GFN1-xTB (tight binding) predicts that a neutral Pd vacancy in fcc Pd (vs. pure elements, 27 atoms/cell) has a formation energy of 0.87 eV. Measurements on Pd (Fm-3m) find a vacancy formation energy of 1.85 eV (by positron annihilation). GGA-PBEsol gives a neutral Sn monovacancy in InSnPBr [R3m, No. 160] (vs. pure elements, 28 atoms/cell) a formation energy of 0.59 eV.